Simulation summary

V4CoTiHf2Ge4 (Amm2), external pressure of 5 GPa by r²SCAN -> lowest optical phonon at the zone centre (negative if imaginary) -36.67 cm⁻¹
Pd2YMg2 (I4/mmm) by HSE06 -> lowest optical phonon at the zone centre (negative if imaginary) 89.97 cm⁻¹
Ti2NbSn (P4/mmm) by GGA-PBEsol -> volume 18 Å³ per atom
AlMo2Nb (Ama2) by GGA-PBEsol -> elastic Debye temperature 488.8 K
GaB2P3 (Imm2) by GGA-PBEsol -> calculated smallest direct gap 0.643 eV
AgTi2ZrN (P4/mmm), -1% uniaxial strain parallel to [110] by PET-OMAD-S (machine-learned potential) -> lowest optical phonon at the zone centre (negative if imaginary) 122.5 cm⁻¹
ZrGeO4 (I41/a), -0.75% biaxial strain in the (001) plane by HSE06 -> calculated smallest direct gap 6.108 eV, energy relative to the unstrained cell 1.806 meV/atom, mean in-plane stress, positive in tension -3.747 GPa
Sr2Nb2O7 (C2/m) by HSE06 -> volume 18 Å³ per atom [experiment: Sr2Nb2O7 (Cmc21): volume 13.58 Å³/atom (diffraction)]
Au2LaSrP2 (P-3m1), uniaxial ε_[11-20] = -3.6%, ε_⊥ = 0 by PET-OMAD-S (machine-learned potential) (remark: without LO-TO splitting) -> highest zone-center phonon frequency 294 cm⁻¹
Mg3RbKGeP4 (P2), +1.2% uniaxial strain parallel to [001] by PET-MAD-S 1.6+D3(BJ) (machine-learned potential) (remark: without LO-TO splitting) -> highest zone-center phonon frequency 388 cm⁻¹
BaMgIn3 (I-4m2) by MACE-MPA-0 (machine-learned potential) -> lowest optical phonon at the zone centre (negative if imaginary) 26.25 cm⁻¹
AlAsO4 (F-43m) by r²SCAN+D3(BJ)-ATM -> calculated smallest direct gap 4.978 eV
L12 TiIr3 (Pm-3m), at 2 GPa by r²SCAN (remark: doubtful; without LO-TO splitting) -> highest zone-center phonon frequency 213 cm⁻¹
BiLuAg2Te4 (P2/m) by GGA-PBEsol -> formation energy -0.4 eV per atom
Hg4ZnSSe4 (R3m) by GGA-PBEsol -> lowest optical phonon at the zone centre (negative if imaginary) 18.10 cm⁻¹
PbNaSb (P4/nmm) by r²SCAN -> density of states within about 0.2 eV of the Fermi level 0.150 states/eV per atom